Computed values

ZnY3N (space group Pm-3m) by HSEsol → VRH Poisson's ratio 0.192, polycrystalline longitudinal elastic wave velocity v<sub>l</sub> 5.805 km/s, shear sound speed (polycrystalline) 3.583 km/s, Θ<sub>D</sub> (elastic) 425.3 K
alpha-vanadium pentoxide, under +1.5% shear between [010] and [100] by DFT (PBEsol) (remark: doubtful: two programs disagree under PBEsol) → calculated band gap 1.82 eV; vs measured: unstrained V2O5 (orthorhombic layered (Pmmn)): optical gap 2.24 eV (optical transmission)
Cu<sub>2</sub>GeCl<sub>6</sub> (space group #148) by revPBE0 → calculated band gap 2.84 eV
MgCs<sub>2</sub>C<sub>2</sub>O<sub>6</sub> (space group #166) by r2SCAN meta-GGA (remark: doubtful: it relaxed to a cell whose proportions differ from the given one's by over 8%) → hole conductivity effective mass (directional harmonic mean) 1.973 m0